Formula  Symmetry  measured  Functional  Volume per atom [A^3/atom]
triclinic Ge₅Si₃S₁₆  P1  -  optB86b-vdW  24.0
rhombohedral TaTm₆O₁₂  R3̄  -  r2SCAN meta-GGA  12.9
Sn2Ta2O9  P2/m  -  r2SCAN meta-GGA  13.8
Sn3TeS6  C2  -  r²SCAN+rVV10  26.1
NaAlO2  P21/c  -  DFT (PBEsol)  12.4
triclinic SnTe₂S₈O₁₈F₆  P1̄  -  HSE06+D3  16.9
tetragonal Y₃NaSe₄  I4/mmm  -  r2SCAN meta-GGA  24.1
Mg5Mo4Re2O24  P-1  -  r2SCAN meta-GGA  19.2
PbPt3O6  Cmmm  -  r2SCAN meta-GGA  12.5
orthorhombic In₂CaS₄  Cccm  In2CaS4 (Fd-3m): volume = 22.33 Å³/atom (diffraction)  SCAN  24.6
tetragonal PtSr₂  I4/mcm  -  r2SCAN meta-GGA  32.5
HgTe  P-3m1  HgTe (F-43m): volume = 33.50 Å³/atom (diffraction)  r²SCAN+rVV10  33.9
monoclinic ZrMgNa₂S₄  P2/m  -  r2SCAN meta-GGA  20.0
trigonal GaInHf₂Sc₂N₂  P3m1  -  r2SCAN meta-GGA  16.2
trigonal VTi₄B₄C₃  P3̄m1  -  r2SCAN meta-GGA  9.1
Li4IrCu  P6/mmm  -  r2SCAN meta-GGA  13.0